- B2NP [P-4m2]: DFT-PBEsol lattice parameter along the a axis 2.886 Å, unit cell dimension c 4.134 Å, density 3.212 g/cm³, average distance from each atom to its closest neighbor 1.728 Å
- hexagonal GaN: DFT-PBEsol lattice parameter along the a axis 3.181 Å, unit cell dimension c 5.184 Å, density 6.120 g/cm³, average distance from each atom to its closest neighbor 1.945 Å, shortest Ga–neighbor distance in the first coordination shell 1.945 Å, maximum distance from Ga to its first-shell neighbors 1.952 Å; vs experiment: a = 3.189, c = 5.182 Å (hexagonal, 300 K), density = 6.15 g/cm³ (298 K)
- Hf<sub>2</sub>ZrC<sub>3</sub> [No. 139]: DFT-PBEsol lattice parameter along the a axis 3.272 Å, unit cell dimension c 13.88 Å, density 10.82 g/cm³, average distance from each atom to its closest neighbor 2.300 Å
- zinc-blende ZnS [F-43m]: DFT-PBEsol lattice parameter along the a axis 5.353 Å, density 4.220 g/cm³, average distance from each atom to its closest neighbor 2.318 Å, average distance between Zn and its 4 nearest neighbours 2.318 Å; vs experiment: a = 5.406 Å (sphalerite, synthetic), density = 4.09 g/cm³ (sphalerite)
- vacancy-ordered double perovskite Rb<sub>2</sub>SnCl<sub>6</sub>: DFT-r2SCAN lattice parameter along the a axis 10.16 Å, density 3.185 g/cm³, average distance from each atom to its closest neighbor 2.702 Å; vs experiment: a = 10.12 Å (K2PtCl6 type (J11))
- Y<sub>2</sub>C [No. 166], -3% biaxial strain in the (0001) plane: DFT-PBEsol lattice parameter along the a axis 3.455 Å, unit cell dimension c 18.50 Å, density 4.945 g/cm³, average distance from each atom to its closest neighbor 2.412 Å, shortest Y–neighbor distance in the first coordination shell 2.412 Å, maximum distance from Y to its first-shell neighbors 2.412 Å; vs experiment: unstrained Y2C (R-3m): a = 3.625, c = 17.964 Å (diffraction)
- wurtzite BeO: DFT-PBEsol lattice parameter along the a axis 2.695 Å, unit cell dimension c 4.376 Å, density 3.018 g/cm³, average distance from each atom to its closest neighbor 1.645 Å, shortest O–neighbor distance in the first coordination shell 1.645 Å, maximum distance from O to its first-shell neighbors 1.653 Å; vs experiment: a = 2.69, c = 4.37 Å (hexagonal), density = 3.025 g/cm³ (wurtzite, single crystal)
- Cu [Fm-3m], +3% uniaxial strain along [111]: DFT-PBEsol lattice parameter along the a axis 3.582 Å, density 9.195 g/cm³, average distance from each atom to its closest neighbor 2.501 Å, shortest Cu–neighbor distance in the first coordination shell 2.501 Å, maximum distance from Cu to its first-shell neighbors 2.564 Å, mean transverse strain ε<sub>trans</sub> -0.731 %; vs experiment: unstrained Cu (cubic, Fm-3m): density = 8.96 g/cm³ (298 K); unstrained Cu (fcc, Fm-3m): a = 3.61 Å (298 K)